compound	space group	case	experiment	functional	remark	result
orthorhombic Ba2SiO4	Pnma	-	volume = 15.84 Å³/atom (diffraction)	r2SCANh	-	volume 16 Å³/atom
orthorhombic RbSn₃As₃	Pnma, No. 62	-	-	r2SCAN+rVV10	-	shear modulus 17 GPa; Young's modulus 42 GPa
trigonal KNaSO₄	P3m1, No. 156	-	-	r2SCAN+rVV10	-	density 2.79 g/cm³; energy above competing phases 14 meV/atom; cohesive energy 4.40 eV/atom
O'3-NaNiO₂	-	-	volume = 9.98 Å³/atom (diffraction)	r2SCANh	-	volume 10 Å³/atom
perovskite CaRhO₃	Pnma, No. 62	(121) surface	-	r²SCAN	-	work function 5.4 eV
hexagonal Hf₉W₄Co	P6₃/mmc, No. 194	-	-	r²SCAN	-	lowest plasma frequency of any direction 1.47 eV; highest plasma frequency of any direction 2.42 eV; plasma frequency along a 1.47 eV; plasma frequency along b 1.47 eV; plasma frequency along c 2.42 eV; root-mean-square Fermi velocity 1.72 10⁵ m/s
tetragonal BaZnSb₂	I4/mmm, No. 139	(102) surface	-	r²SCAN	-	surface energy 0.5 J/m2
Ag3NSeO3	R3c	-	-	the Bethe-Salpeter equation (on r2SCAN's bands)	-	binding energy of the lowest singlet exciton by the Bethe-Salpeter equation 0.200 eV; height of the lowest singlet exciton above the lowest triplet 50.3 meV; separation of the lowest singlet from the first that isn't dark 0.000 meV
NaMg(SO4)F·2H2O	P21/m	-	-	Boltzmann equation in r2SCAN	-	mean width of the phonons, as a share of their frequency, at 300 K by the Boltzmann equation in r2SCAN 8.81 %
tetragonal NaDyPb₆	P4/mmm, No. 123	-	-	r²SCAN	4f levels left out	calculated band gap 0.0 eV
tetragonal Pd₂CuBe	P4/mmm, No. 123	(101) surface	-	r²SCAN	-	work function 4.5 eV
cubic SrSc₂O₄	Fd3̄m, No. 227	-	-	r²SCAN	-	energy of formation -3.6 eV/atom